cubic perovskite BaRuO3 (Pm-3m) by r²SCAN (remark: doubtful) => lowest zone-center optical phonon frequency (negative if imaginary) 143.0 cm⁻¹
Pb5Se3Te2 (Immm) by r²SCAN => lowest zone-center optical phonon frequency (negative if imaginary) -40.33 cm⁻¹
YSeI (Pmmn) by HSE06+D3 => lowest zone-center optical phonon frequency (negative if imaginary) 41.39 cm⁻¹
strontium calcium oxide (Sr5CaO6) (C2/m) by PBEsol => lowest zone-center optical phonon frequency (negative if imaginary) 110.5 cm⁻¹, ε∞ (isotropic average) 3.873, static refractive index n(0) averaged over directions 1.968
Mg4SSe2Te (P-4m2) by PET-MAD-S 1.6 (machine-learned potential) => lowest zone-center optical phonon frequency (negative if imaginary) 56.82 cm⁻¹, lattice thermal conductivity (κxx + κyy + κzz)/3 at 300 K 11.79 W/m-K, lattice contribution to the thermal conductivity normal to the c axis at 300 K 13.68 W/m-K, phonon thermal conductivity along the c-axis at 300 K 8.018 W/m-K, isotropic average of the lattice thermal conductivity tensor at 300 K in the absence of isotopic disorder 12.54 W/m-K
Sc3Ni2Hg (P4/mmm) by BLYP => lowest zone-center optical phonon frequency (negative if imaginary) 66.53 cm⁻¹
CaPdF6 (Fm-3m) by r²SCAN => lowest zone-center optical phonon frequency (negative if imaginary) -51.39 cm⁻¹, ε∞ (isotropic average) 2.250, static refractive index n(0) averaged over directions 1.500, birefringence n∥ − n⊥ relative to the optic axis 0.000
SnGe5C2 (R3m) by PBEsol => lowest zone-center optical phonon frequency (negative if imaginary) 48.40 cm⁻¹
AgBrCl (P21/m) by HSE06+D3(BJ) => lowest zone-center optical phonon frequency (negative if imaginary) 28.61 cm⁻¹
intermetallic Pt2Cu3 (R-3m), ε_biax = +2.4% in the (0001) plane, all other strains zero by PBEsol => lowest zone-center optical phonon frequency (negative if imaginary) 45.70 cm⁻¹
NaMgAsO4 (I-4), at 20 GPa by r²SCAN => lowest zone-center optical phonon frequency (negative if imaginary) 206.6 cm⁻¹, ε∞ (isotropic average) 2.707, static refractive index n(0) averaged over directions 1.645, birefringence n∥ − n⊥ relative to the optic axis -0.063
LaY2O4I (P4/mmm) by MACE-MPA-0 (machine-learned potential) => lowest zone-center optical phonon frequency (negative if imaginary) -28.20 cm⁻¹
herzenbergite (SnS), under uniaxial strain of -1% in the [001] direction by PBEsol (remark: doubtful: it relaxed to a cell whose proportions differ from the given one's by over 8%) => lowest zone-center optical phonon frequency (negative if imaginary) 36.25 cm⁻¹, lattice thermal conductivity (κxx + κyy + κzz)/3 at 300 K 1.987 W/m-K, isotropic average of the lattice thermal conductivity tensor at 300 K in the absence of isotopic disorder 2.014 W/m-K [observed: unstrained SnS (Pnma): thermal conductivity 1.23 W/(m K) (polycrystal, 295 K, less the electrons' part, laser flash)]
Ca4N2HI (R-3m) by r²SCAN => lowest zone-center optical phonon frequency (negative if imaginary) 64.28 cm⁻¹, ε∞ (isotropic average) 5.061, static refractive index n(0) averaged over directions 2.250, birefringence n∥ − n⊥ relative to the optic axis -0.013
S (Cmme), at 1 GPa by HSE06+D3 => lowest zone-center optical phonon frequency (negative if imaginary) 60.98 cm⁻¹
magnesium lead fluoride (MgPbF6) (Fm-3m) by PBEsol => lowest zone-center optical phonon frequency (negative if imaginary) -54.18 cm⁻¹, ε∞ (isotropic average) 2.172, static refractive index n(0) averaged over directions 1.474, birefringence n∥ − n⊥ relative to the optic axis 0.000
BeCN2 (I-4m2) by LDA => lowest zone-center optical phonon frequency (negative if imaginary) 364.4 cm⁻¹, ε∞ (isotropic average) 3.768, static refractive index n(0) averaged over directions 1.941, birefringence n∥ − n⊥ relative to the optic axis 0.716
SrZrP2O8 (P-3m1) by HSE06 => lowest zone-center optical phonon frequency (negative if imaginary) -54.17 cm⁻¹
alpha-GeS, under uniaxial strain of -1.6% in the [001] direction by LDA (remark: doubtful: it relaxed to a cell whose proportions differ from the given one's by over 8%) => lowest zone-center optical phonon frequency (negative if imaginary) 51.66 cm⁻¹
lead iron tungsten oxide (Pb2FeWO6) (Fm-3m) by PET-OMat-S (machine-learned potential) => lowest zone-center optical phonon frequency (negative if imaginary) -139.1 cm⁻¹
indium gallium aluminum arsenide (InGa2AlAs4) (Amm2), -3% uniaxial deformation along [100], cell otherwise fixed by r²SCAN => lowest zone-center optical phonon frequency (negative if imaginary) 46.52 cm⁻¹
CsBiS2 (R3m) by PBEsol => lowest zone-center optical phonon frequency (negative if imaginary) 44.05 cm⁻¹, ε∞ (isotropic average) 7.913, lattice thermal conductivity (κxx + κyy + κzz)/3 at 300 K 1.646 W/m-K, lattice contribution to the thermal conductivity normal to the c axis at 300 K 1.855 W/m-K, phonon thermal conductivity along the c-axis at 300 K 1.229 W/m-K, isotropic average of the lattice thermal conductivity tensor at 300 K in the absence of isotopic disorder 1.647 W/m-K
BaPbSO6 (P312) by PBEsol => lowest zone-center optical phonon frequency (negative if imaginary) 70.26 cm⁻¹, ε∞ (isotropic average) 4.354, static refractive index n(0) averaged over directions 2.087
intermetallic WMo6 (R-3m) by PBEsol => lowest zone-center optical phonon frequency (negative if imaginary) 153.8 cm⁻¹, basal-plane resistivity due to electron-phonon scattering at 300 K 5.846 μΩ·cm, c-axis ρe-ph at 300 K 5.923 μΩ·cm, electron-phonon coupling constant λ 0.401, average distance an electron travels between collisions at 300 K 12.54 nm